## hexagonal InNi2
GGA-PBEsol results
DOS within ~0.2 eV of EF: 0.684 states/eV per atom

## CaCu5-type Co5La
LDA (VWN) results
DOS within ~0.2 eV of EF: 1.672 states/eV per atom
degree of spin polarisation around EF: -75.29 %
maximum local spin moment: 1.432 Bohr magnetons
experiment: ordered moment = 1.6 μB (for Co, 293 K, time-of-flight neutron powder diffraction)

## HfS4V (C2/m)
rVV10 results
DOS within ~0.2 eV of EF: 0.495 states/eV per atom
degree of spin polarisation around EF: 93.57 %
maximum local spin moment: 1.070 Bohr magnetons

## TiIrO4 (Cmmm)
DFT-LDA results
DOS within ~0.2 eV of EF: 0.348 states/eV per atom

## TiGeSi (C2/c), +1.5% uniaxial strain along [100], other dimensions held
GGA-PBEsol results
DOS within ~0.2 eV of EF: 0.367 states/eV per atom

## MoN2Nb (I4_1/amd)
GGA-PBEsol results
DOS within ~0.2 eV of EF: 0.593 states/eV per atom

## Co4InGe3 (R3)
optB88-vdW results
DOS within ~0.2 eV of EF: 0.754 states/eV per atom
degree of spin polarisation around EF: -50.51 %
maximum local spin moment: 0.278 Bohr magnetons

## C3Si5 (Cm), -2.4% biaxial strain in the (001) plane
GGA-PBEsol results
DOS within ~0.2 eV of EF: 0.124 states/eV per atom
strain-induced change in total energy: 12.84 meV atom⁻¹
average in-plane normal stress (+ tensile, − compressive): -6.468 GPa

## rutile MoO2 (P42/mnm)
r2SCAN meta-GGA results
DOS within ~0.2 eV of EF: 0.197 states/eV per atom
degree of spin polarisation around EF: 99.99 %
maximum local spin moment: 1.853 Bohr magnetons

## O3-NaO2Ti, on the lattice of CuTiO2
PW91 results
DOS within ~0.2 eV of EF: 0.680 states/eV per atom
⟨vF⟩: 2.241 10⁵ m/s

## CRe2SiY (Cmcm), +3.6% shear strain between [010] and [001]
LAK results
DOS within ~0.2 eV of EF: 0.382 states/eV per atom

## S3SeSnV (P3m1)
DFT-LDA results
DOS within ~0.2 eV of EF: 0.432 states/eV per atom
degree of spin polarisation around EF: 74.44 %
maximum local spin moment: 1.083 Bohr magnetons